Compound  Space group  System  Method  Remark  Result  expt.
ScGe2BiTe5  P3m1  -2% biaxial strain in the (0001) plane  GLLB-SC  -  average electron effective mass 0.82 m_0  -
Au4V  C2/m  +1% biaxial strain in the (100) plane  HSE06  -  calculated energy gap 0.00 eV  -
InAl2N2Sb  Cm  -  mBEEF  doubtful: it includes the strain energy of another functional's geometry  ΔEf -0.52 eV per atom  -
NiW5  Cmmm  -  PBEsol  -  crystallographic density Dx 18.15 g/cc; mean NN distance 2.648 Å; lattice parameter along the a axis 4.325 Å; unit-cell edge length b 12.93 Å; unit-cell parameter c 3.199 Å; average Ni-site bond length (8 nearest neighbors) 2.669 Å  -
VP4  C2/c  -  PBEsol+DMFT  -  largest long-lived d-shell local moment in the paramagnetic state 0.597 μB; largest unscreened (instantaneous) d-shell local moment 1.962 μB; quasiparticle mass enhancement 1.603  -
layered perovskite Nb2Sr2O7  Cmc21  -  HSE06  -  calculated energy gap 4.17 eV  band gap = 3.9 eV (layered perovskite)
ScLuCs2S4  R-3m  -  SevenNet-0 (machine-learned potential)  -  cell volume per atom 27.4 Å³ per atom  -
Ir7OsNi2Fe2  Cmm2  -  HSE06  doubtful  cell volume per atom 13.5 Å³ per atom  -
C12H4I4O2S4  P-1  at 4.5 GPa  r2SCAN+D4  -  cell volume per atom 14.1 Å³ per atom  C12H4I4O2S4 (P-1) at ambient pressure: volume = 17.76 Å³/atom (300 K, diffraction)
Al2ScLaO6  P-3m1  +1.5% uniaxial strain along [11-20], other dimensions held  HSE06  -  calculated Eg (direct) 5.290 eV; median of the optical transition energies 10.79 eV  -
Mg3CdO4  Pmm2  -  HSE03  -  calculated energy gap 3.03 eV  -
CdNaI3  R-3  -  GLLB-SC  -  calculated Eg (direct) 4.120 eV  -
In3Te4  R-3m  +1.5% uniaxial strain along [0001]  r2SCAN  -  electronic DOS in a window of about ±0.2 eV centered on the Fermi energy 0.190 states/eV per atom  -
D022 Pt3V  -  -  WC  -  electronic DOS in a window of about ±0.2 eV centered on the Fermi energy 0.934 states/eV per atom; average Fermi velocity 3.095 10⁵ m/s; DOS spin polarization near EF 31.02 %; largest single-site spin moment (m_max) 0.615 μB  Pt3V (phase not stated): ordered moment = 1 μB (for V, 1.7 K, atomically ordered)
PtSnNbSe6  R3  -  PBEsol+DMFT  -  largest long-lived d-shell local moment in the paramagnetic state 0.252 μB; largest unscreened (instantaneous) d-shell local moment 1.702 μB; quasiparticle mass enhancement 1.131  -
BaSrCdLaTe4  Imma  Imma order with 100% unlike pairs  r2SCAN  -  electronic DOS in a window of about ±0.4 eV centered on the Fermi energy 0.572 states/eV per atom; configurational energy (P2/m ordering taken as zero) 14.09 meV/atom  -